{"compound": "tetragonal H2LiN", "method": "r2SCAN meta-GGA", "mean atomic volume [Å³ per atom]": 7.8, "observed": "volume 8.13 Å³/atom (diffraction)"}
{"compound": "1T-niobium diselenide", "method": "PBE+D3(BJ)", "mean atomic volume [Å³ per atom]": 20.7, "observed": "NbSe2 (P-6m2): volume 22.24 Å³/atom (diffraction)"}
{"compound": "monoclinic AlGaIn2N4", "space_group": "No. 8", "method": "DFT (PBE)", "mean atomic volume [Å³ per atom]": 13.5}
{"compound": "orthorhombic In2NP", "space_group": "No. 26", "method": "SevenNet-l3i5+D3(BJ) (machine-learned potential)", "mean atomic volume [Å³ per atom]": 19.9}
{"compound": "Ti2SiGe", "space_group": "Pmmm", "system": "+1% biaxial strain in the (001) plane", "method": "rev-vdW-DF2", "mean atomic volume [Å³ per atom]": 15.3}
{"compound": "hcp aluminum", "space_group": "No. 194", "method": "r2SCAN meta-GGA", "mean atomic volume [Å³ per atom]": 16.0, "observed": "Al (Fm-3m): volume 16.41 Å³/atom (diffraction)"}
{"compound": "2H-WTe2", "space_group": "P63/mmc", "system": "-0.75% uniaxial strain along [1-100]", "method": "rVV10", "mean atomic volume [Å³ per atom]": 26.5}
{"compound": "MnVO4", "space_group": "Cmcm", "system": "+3% uniaxial strain along [100]", "method": "MACE-MPA-0 (machine-learned potential)", "remark": "doubtful: it relaxed to a cell whose proportions differ from the given one's by over 8%", "mean atomic volume [Å³ per atom]": 12.9}